First-principles data

Calculations on rhombohedral germanium carbide (GeC) in R3̄m (-1% biaxial strain parallel to (0001)) with DFT (r2SCAN) yield a unit-cell edge length a of 3.196 Å, a cell length c of 16.42 Å, a density of 5.805 g/cc, an average nearest-neighbor distance of 1.778 Å, a min. Ge–1NN distance of 1.982 Å and a largest Ge–ligand distance in the first coordination shell of 1.982 Å. Calculations on L12 trinickel silicide with DFT (r2SCAN) yield a unit-cell edge length a of 3.464 Å, a density of 8.153 g/cc and an average nearest-neighbor distance of 2.450 Å. When Ni3Si (Pm-3m) is measured, a = 3.504 Å and the density is 7.91 g/cm³ (X-ray). Calculations on monoclinic Ba₄Pt intermetallic in P2/m with DFT (PBEsol) yield a unit-cell edge length a of 7.341 Å, a cell parameter along the b axis of 4.548 Å, a cell length c of 7.563 Å, a density of 4.896 g/cc, an average nearest-neighbor distance of 3.046 Å and a cell angle beta (conventional cell) of 91.01 deg. With DFT (r2SCAN), we obtain for HfAuCuZn in F-43m a unit-cell edge length a of 6.351 Å, a density of 13.08 g/cc and an average nearest-neighbor distance of 2.750 Å. With DFT (r2SCAN), we obtain for Fr4BiAsP4 in Fmm2 a unit-cell edge length a of 10.13 Å, a cell parameter along the b axis of 10.63 Å, a cell length c of 15.53 Å, a density of 5.164 g/cc and an average nearest-neighbor distance of 2.859 Å. Calculations on orthorhombic Li₂GeSe₃ in Imm2 with hybrid DFT (HSE06) yield a unit-cell edge length a of 3.908 Å, a cell parameter along the b axis of 12.12 Å, a cell length c of 5.978 Å, a density of 3.794 g/cc, an average nearest-neighbor distance of 2.394 Å and a min. Se–1NN distance of 2.303 Å. Calculations on hexagonal NbNi₂Al intermetallic in P6₃/mmc with DFT (r2SCAN) yield a unit-cell edge length a of 4.019 Å, a cell length c of 7.669 Å, a density of 7.348 g/cc and an average nearest-neighbor distance of 2.451 Å. Calculations on orthorhombic Ge₂SiN₄ in Imma (-2.25% biaxial strain parallel to (001)) with DFT (r2SCAN) yield a unit-cell edge length a of 5.551 Å, a cell parameter along the b axis of 5.578 Å, a cell length c of 8.203 Å, a density of 5.998 g/cc, an average nearest-neighbor distance of 1.873 Å and a min. Si–1NN distance of 1.882 Å. Calculations on Zr4ZnGa in I422 with DFT (r2SCAN) yield a unit-cell edge length a of 6.936 Å, a cell length c of 5.021 Å, a density of 6.874 g/cc, an average nearest-neighbor distance of 2.781 Å and an average distance from Zn to its 2 nearest neighbors of 2.511 Å. Calculations on monoclinic Pb₄SSe₂Te in P2/m (-0.8% biaxial strain parallel to (001)) with DFT (r2SCAN) yield a unit-cell edge length a of 7.560 Å, a cell parameter along the b axis of 4.366 Å, a cell length c of 7.674 Å, a density of 7.958 g/cc, an average nearest-neighbor distance of 3.072 Å and a min. S–1NN distance of 3.064 Å. With DFT (r2SCAN), we obtain for tetragonal In₂Al₂PSb₃ in P4̄m2 a unit-cell edge length a of 4.382 Å, a cell length c of 12.42 Å, a density of 4.733 g/cc and an average nearest-neighbor distance of 2.645 Å. With DFT (r2SCAN), we obtain for tetragonal barium platinum iridium germanide (BaPtIrGe₂) in I4̄m2 a unit-cell edge length a of 4.097 Å, a cell length c of 13.11 Å, a density of 10.11 g/cc and an average nearest-neighbor distance of 2.672 Å. Calculations on Pd4Se in P-421c (+2.4% uniaxial strain along [001]) with DFT (r2SCAN) yield a unit-cell edge length a of 5.222 Å, a cell length c of 5.827 Å, a density of 10.55 g/cc, an average nearest-neighbor distance of 2.459 Å, a min. Se–1NN distance of 2.459 Å and a largest Se–ligand distance in the first coordination shell of 2.532 Å. In the lab, unstrained Pd4Se (P-421c) shows a = 5.23, c = 5.646 Å and a density of 10.74 g/cm³ (pycnometry). Calculations on PtMn in P4/mmm (+2.25% biaxial strain in the (110) plane) with DFT (r2SCAN) yield a unit-cell edge length a of 2.840 Å, a cell length c of 3.743 Å, a density of 13.77 g/cc, an average nearest-neighbor distance of 2.711 Å, a min. Pt–1NN distance of 2.711 Å and a largest Pt–ligand distance in the first coordination shell of 2.840 Å. As measured, unstrained PtMn (P4/mmm) has a = 2.83, c = 3.66 Å (diffraction). Calculations on monoclinic HPbOI in C2/m with r2SCAN+rVV10 yield a unit-cell edge length a of 12.10 Å, a cell parameter along the b axis of 4.190 Å, a cell length c of 7.836 Å, a density of 6.799 g/cc, an average nearest-neighbor distance of 1.838 Å and a cell angle beta (conventional cell) of 120.3 deg. Measurements on HPbOI (orthorhombic) find a density of 6.83 g/cm³ (293 K). Calculations on Zr3Ti3Ge2As in P-62m (+1% biaxial strain in the (0001) plane) with DFT (r2SCAN) yield a unit-cell edge length a of 7.112 Å, a cell length c of 3.722 Å, a density of 6.493 g/cc, an average nearest-neighbor distance of 2.698 Å, a min. Ge–1NN distance of 2.718 Å and a largest Ge–ligand distance in the first coordination shell of 2.854 Å. With hybrid DFT (HSE06), we obtain for orthorhombic Ga₃AlAs₂Sb₂ in Pmm2 a unit-cell edge length a of 4.186 Å, a cell parameter along the b axis of 4.187 Å, a cell length c of 11.82 Å, a density of 5.044 g/cc, an average nearest-neighbor distance of 2.533 Å and a min. Al–1NN distance of 2.498 Å. With DFT (r2SCAN), we obtain for Al5As4Sb in I-4m2 a unit-cell edge length a of 4.088 Å, a cell length c of 28.85 Å, a density of 3.832 g/cc, an average nearest-neighbor distance of 2.489 Å, a min. Al–1NN distance of 2.473 Å and a largest Al–ligand distance in the first coordination shell of 2.617 Å. With DFT (r2SCAN), we obtain for tetragonal NiAu₂Zn intermetallic in P4mm (remark: doubtful: two programs disagree under PBEsol) a unit-cell edge length a of 2.910 Å and a cell length c of 6.918 Å. Calculations on monoclinic ordered AlP₀.₆₂₅Sb₀.₃₇₅ in Pm with hybrid DFT (HSE06) yield a unit-cell edge length a of 6.624 Å, a cell parameter along the b axis of 4.036 Å, a cell length c of 14.04 Å, a density of 3.256 g/cc, an average nearest-neighbor distance of 2.425 Å and a cell angle beta (conventional cell) of 90.00 deg. With hybrid DFT (HSE06), we obtain for SrCO3 in R3m a unit-cell edge length a of 5.138 Å, a cell length c of 8.617 Å, a density of 3.732 g/cc, an average nearest-neighbor distance of 1.538 Å and a smallest separation between any strontium atom and another atom of 2.555 Å. Experiment gives SrCO3 (strontianite, Pnma) a density of 3.7 g/cm³. Calculations on tetragonal ordered Cd₀.₂₅Zn₀.₇₅Te in P4̄m2 (+1.6% biaxial strain parallel to (001)) with DFT (r2SCAN) yield a unit-cell edge length a of 4.460 Å, a cell length c of 12.29 Å, a density of 5.565 g/cc, an average nearest-neighbor distance of 2.689 Å, a min. Cd–1NN distance of 2.820 Å and a largest Cd–ligand distance in the first coordination shell of 2.820 Å. With r2SCAN+rVV10, we obtain for monoclinic zirconium hafnium niobium selenide (Zr₂HfNbSe₈) in C2/m a unit-cell edge length a of 12.39 Å, a cell parameter along the b axis of 7.401 Å, a cell length c of 8.912 Å, a density of 6.134 g/cc, an average nearest-neighbor distance of 2.640 Å and a cell angle beta (conventional cell) of 134.0 deg. Calculations on triclinic Cu₂ZnSnS₃Se in P1 with DFT (r2SCAN) yield a unit-cell edge length a of 5.481 Å, a cell parameter along the b axis of 5.484 Å, a cell length c of 6.709 Å, a density of 4.902 g/cc, an average nearest-neighbor distance of 2.335 Å and a min. Sn–1NN distance of 2.447 Å. Calculations on tetragonal beryllium cadmium selenide (BeCdSe₂) in I4̄2d with DFT (r2SCAN) yield a unit-cell edge length a of 5.731 Å, a cell length c of 10.80 Å, a density of 5.229 g/cc and an average nearest-neighbor distance of 2.352 Å. Calculations on rhombohedral indium gallium aluminum nitride (InGaAl₂N₄) in R3̄m (uniaxial strain ε = -2% along [0001]) with DFT (r2SCAN) yield a unit-cell edge length a of 3.008 Å, a cell length c of 29.07 Å, a density of 6.442 g/cc, an average nearest-neighbor distance of 2.086 Å, a min. N–1NN distance of 2.048 Å and a largest N–ligand distance in the first coordination shell of 2.251 Å. Calculations on orthorhombic ordered Ga₀.₇₅Al₀.₂₅Sb in Amm2 (uniaxial strain ε = -1.2% along [001]) with hybrid DFT (HSE06) yield a unit-cell edge length a of 4.367 Å, a cell parameter along the b axis of 8.728 Å, a cell length c of 12.13 Å, a density of 5.194 g/cc, an average nearest-neighbor distance of 2.656 Å and a min. Ga–1NN distance of 2.654 Å. With r2SCAN+D3(BJ), we obtain for Pd5SnSe2 in I4/mmm (+1.5% biaxial strain in the (001) plane) a unit-cell edge length a of 4.039 Å, a cell length c of 17.66 Å, a density of 9.320 g/cc, an average nearest-neighbor distance of 2.572 Å, a min. Pd–1NN distance of 2.496 Å and a largest Pd–ligand distance in the first coordination shell of 2.856 Å. With DFT (r2SCAN), we obtain for rhombohedral sodium rubidium thallium fluoride (NaRb₂TlF₆) in R3̄ a unit-cell edge length a of 6.230 Å, a cell length c of 15.17 Å, a density of 5.005 g/cc, an average nearest-neighbor distance of 2.331 Å, a min. Na–1NN distance of 2.244 Å and a largest Na–ligand distance in the first coordination shell of 2.244 Å. With DFT (r2SCAN), we obtain for Cu2B2SSe3 in C2 a unit-cell edge length a of 10.74 Å, a cell parameter along the b axis of 5.262 Å, a cell length c of 5.165 Å, a density of 5.373 g/cc, an average nearest-neighbor distance of 2.078 Å and a cell angle beta (conventional cell) of 117.8 deg. Calculations on tetragonal AgBS₂ in I4̄2d (-2% biaxial strain parallel to (001)) with DFT (r2SCAN) yield a unit-cell edge length a of 5.381 Å, a cell length c of 8.800 Å, a density of 4.764 g/cc, an average nearest-neighbor distance of 2.087 Å, a min. B–1NN distance of 1.945 Å and a largest B–ligand distance in the first coordination shell of 1.945 Å. Calculations on monoclinic PtAl intermetallic in P2/m with DFT (r2SCAN) yield a unit-cell edge length a of 3.028 Å, a cell parameter along the b axis of 3.082 Å, a cell length c of 3.090 Å, a density of 12.79 g/cc, an average nearest-neighbor distance of 2.656 Å and an average distance from Pt to its 8 nearest neighbors of 2.656 Å. When PtAl (P213) is measured, the density is 12.8 g/cm³ (X-ray).